Calculated properties

- gallium monophosphide: PBE+D3 (remark: doubtful: it includes the strain energy of another functional's geometry) formation energy -0.43 eV per atom [measured: formation enthalpy -24.9 kcal/mol (sphalerite, 298 K, from cell with black phosphorus, emf)]
- Fe$_2$CaPAs (I4mm): MACE-MPA-0 (machine-learned potential) (remark: without LO-TO splitting) highest zone-center phonon frequency 357 cm⁻¹
- rock-salt lanthanum monoselenide: DFT-PBE volume 28.5 Å³ per atom [measured: volume 27.65 Å³/atom (diffraction)]
- zirconium(III) nitride, thin (10$\bar{1}$0)-oriented layer, thickness t ≈ 8 Å: DFT-PBE work function 3.93 eV
- (001) cubic rubidium tetrahydridoborate surface (F$\bar{4}$3m), 10.4 Å slab: DFT-PBEsol ionization potential 6.41 eV
- Ti$_7$C$_3$N$_4$ (R3m), S dopant on a N site (SN) (site 3 of 4), 25% S doping: r2SCAN+rVV10 density of states within about 0.4 eV of the Fermi level 0.354 states/eV per atom
- (11$\bar{2}$0) AlGaO$_3$ surface (R$\bar{3}$), 7.4 Å slab: DFT-r2SCAN ionization potential 7.31 eV
- ZrHf$_2$S$_6$ (P$\bar{3}$1m), two-dimensional structure, 1L: DFT-PBE (remark: doubtful: it includes the strain energy of another functional's geometry) formation energy -1.64 eV per atom
- InGaAs2 (P3m1), (11-20) surface, 4.1 Å film: DFT-PBEsol calculated band gap 1.68 eV [measured: Ga0.5In0.5As (alloy, F-43m): band gap 0.72 eV (polycrystal, 300 K, direct, n = 5e16 to 2.5e18 cm-3, photoconductivity)]
- ThNi2P2 (P4/nmm): optB86b-vdW density of states within about 0.2 eV of the Fermi level 0.456 states/eV per atom
- (010) aluminum(III) oxide surface (Pnnm), 14.6 Å slab: DFT-PBE ionization potential 7.41 eV
- HfSnTe3S (Pm), neutral Te vacancy (site 3 of 3), 24-atom cell, from the pure elements: PET-OMat-S (machine-learned potential) (remark: doubtful: it includes the strain energy of another functional's geometry) formation energy 0.59 eV
- Ba2TaZrO6 (P4/mmm), neutral Ba vacancy, 30-atom cell, from the pure elements: MACE-MPA-0 (machine-learned potential) formation energy 1.07 eV
- 4H-carborundum (P6$_3$mc), B dopant on a Si site (BSi) (site 2 of 2), on 1 of 16 sublattice sites: MACE-MPA-0 (machine-learned potential) substitution energy 1.67 eV
- (11$\bar{2}$0) InBPAs surface (P3m1), 5.6 Å slab: vdW-DF-C09 electron affinity 4.90 eV
- Sr2HfZrS6 (I4/m): DFT (LDA) (remark: doubtful) hole mass (harmonic mean over directions) 0.278 m_e